DFT results

- cubic ZrO2 (Fm-3m): DFT-r2SCAN Poisson's ratio (Hill average) 0.307, longitudinal speed of sound in a polycrystal 8.123 km/s, transverse speed of sound in a polycrystal 4.287 km/s, elastic Debye temperature 641.6 K [experiment: Poisson's ratio = 0.31 (cubic, 298 K); ZrO2 (phase not stated): longitudinal speed of sound = 7020 m/s (ceramic, sample density 5.70 g/cm3), transverse speed of sound = 3660 m/s (ceramic, sample density 5.70 g/cm3)]
- SrRuO₃ (Imma, No. 74): DFT-PBEsol magnetic moment 0.36 μB/atom [experiment: SrRuO3 (orthorhombic): saturation moment per atom = 0.28 μB (low temperature)]
- CaMn2SbBi (P3m1), +0.8% uniaxial strain along [11-20]: DFT (LDA) lattice constant a 4.240 Å, lattice constant c 7.496 Å, density 6.805 g/cm³, mean distance to the nearest neighbour 2.663 Å, shortest distance from Ca to its first shell of neighbours 3.086 Å, longest distance from Ca to its first shell of neighbours 3.156 Å
- Sb₂WO₆ (Aea2, No. 41), +2% biaxial strain in the (010) plane: DFT (LDA) computed band gap 1.30 eV [experiment: Sb2WO6 (P-1): band gap = 2.42 eV (nanostructure, UV-vis absorption edge of a suspension)]
- Li₆LaYAs₄ (P2/m, No. 10): SevenNet-0+D3(BJ) (machine-learned potential) formation energy -1.07 eV/atom
- CaAgZn (C2/m), +0.75% biaxial strain in the (001) plane: WC density of states within about 0.2 eV of the Fermi level 0.551 states/eV per atom, energy relative to the unstrained cell 0.938 meV/atom, mean in-plane stress, positive in tension 0.897 GPa
- wurtzite MgTe: DFT-PBE shear modulus (Hill average) 12.15 GPa, Young's modulus (Hill average) 32.59 GPa, elastic constant C11 50.20 GPa, elastic constant C12 27.38 GPa, elastic constant C13 23.80 GPa
- MgSbF₅ (P2₁/c, No. 14), +1.6% biaxial strain in the (010) plane: DFT (LDA) volume 13.3 Å³/atom